HSE06+D3(BJ) gives SiS2 (space group C2/c) a calculated band gap of 3.77 eV.
HISS predicts that a (100)-oriented slab of Sn4Rh3 (roughly 12 angstroms thick) has a calculated band gap of 0.00 eV.
HSE predicts that the (001) surface of CsI4 (space group P21/c) (15.3 Å film) has a calculated band gap of 2.71 eV.
When bulk CuGeO3 (orthorhombic chain germanate, Pmma) is measured, the band gap is 3.5 eV (optical absorption). HSE06+D3(BJ) predicts that a 2D slab of orthorhombic CuGeO3 (space group Pmma) (layer count 1) (remark: not the ground state) has a calculated band gap of 3.37 eV.
HISS predicts that the Ga2Ag2Mg2Ba (11-20) surface (space group R-3m) (t_film = 11.3 Å) has a calculated band gap of 0.00 eV.
r2SCAN+SOC gives the (001) surface of Nb6Mo5Al (space group Immm) (20.3 Å film) a calculated band gap of 0.00 eV.
TASK predicts that the (010) surface of La2PdIn2 (space group C2/m) (4.0 Å film) has a calculated band gap of 0.00 eV.
PBEsol+DMFT predicts that VHf2S6 (space group P-31m) has a calculated band gap of 0.00 eV.
HISS gives GaRh2Sc4 (space group R-3m) a calculated band gap of 0.00 eV.
HSE06+D3 predicts that a 2D slab of ordered MgBr0.5I1.5 (space group Pm) (number of layers: 3) has a calculated band gap of 4.59 eV.
HSE predicts that the VTaO5 (100) surface (space group P4/n) (t_film = 3.4 Å) (remark: doubtful: the cell's symmetry or starting geometry may have kept it from a lower structure) has a calculated band gap of 1.79 eV.
GGA-PBEsol predicts that the (001) surface of Hf2TiC2 (space group C2/m) (17.6 Å film) has a calculated band gap of 0.00 eV.
HSE predicts that In2MnTeO8 (space group Cmmm) has a calculated band gap of 2.16 eV.
HISS gives a (100)-oriented slab of ordered Hf0.5Ti0.5C (~10 Å slab cut parallel to {110} of the cubic parent structure, with Mo occupying the outermost Ti sites) a calculated band gap of 0.00 eV.
BEEF-vdW gives the PdZr2Se6 (100) surface (space group C2/m) (t_film = 9.9 Å) (remark: doubtful: the gap is so narrow that the bands may be crossed or inverted) a calculated band gap of 0.10 eV.
Measurements on bulk BeO (wurtzite, P63mc) find a band gap of 10.5 eV (approximate value). r²SCAN predicts that the (0001) surface of BeO (space group P63/m) (4.1 Å film) has a calculated band gap of 6.07 eV.
r2SCAN+SOC predicts that the WYN3 (010) surface (space group C2/m) (t_film = 7.1 Å) has a calculated band gap of 1.25 eV.
HSE gives Co3MoSi5 (space group P3m1) a calculated band gap of 0.00 eV.
WC predicts that the Rh3Mg2Ge2 (10-11) surface (space group R-3m) (t_film = 7.2 Å) has a calculated band gap of 0.00 eV.
HSEsol gives the ZnPd2Sc3 (110) surface (space group P4/mmm) (t_film = 4.7 Å) a calculated band gap of 0.00 eV.
r2SCAN+rVV10 gives the Al3Ir2Ca2 (001) surface (space group C2/m) (t_film = 12.8 Å) a calculated band gap of 0.00 eV.
GGA-PBEsol gives the ZnNiPt2 (100) surface (space group I4/mmm) (t_film = 7.8 Å) a calculated band gap of 0.00 eV.
PBEsol+DMFT gives the ordered Hf0.2Zr0.4Ti0.4N (001) surface (space group Immm) (t_film = 15.6 Å) a calculated band gap of 0.00 eV.
r2SCAN+D3(BJ) predicts that a 2D slab of PtZrSSe3 (space group Pm) (layer count 1) has a calculated band gap of 0.87 eV.
HSE gives a (0001) film of Co2Se3 (about 10 Å thick, with Mn for the outermost Co) a calculated band gap of 0.00 eV.
HSE03 gives the PtCo2 (100) surface (space group Pnma) (t_film = 10.3 Å) a calculated band gap of 0.00 eV.
TM predicts that AuAlGeSe4 (space group C2) has a calculated band gap of 1.13 eV.
BLYP predicts that the Mg3BN3 (110) surface (space group P4/mmm) (t_film = 4.4 Å) has a calculated band gap of 1.06 eV.
Experiment gives bulk Nb2Sr2O7 (layered perovskite, Cmc21) a band gap of 4.0 eV. HSE03 gives the Nb2Sr2O7 (110) surface (space group C2/m) (t_film = 16.9 Å) a calculated band gap of 5.29 eV.
N12-SX predicts that ordered In0.25Al0.75As0.75Sb0.25 (space group P3m1) has a calculated band gap of 1.19 eV.
HSE12 gives the PdTeI (001) surface (space group P4_2/mmc) (t_film = 11.2 Å) a calculated band gap of 0.49 eV.
HISS gives the Mg3Se2Te (010) surface (space group Cc) (t_film = 19.4 Å) a calculated band gap of 3.72 eV.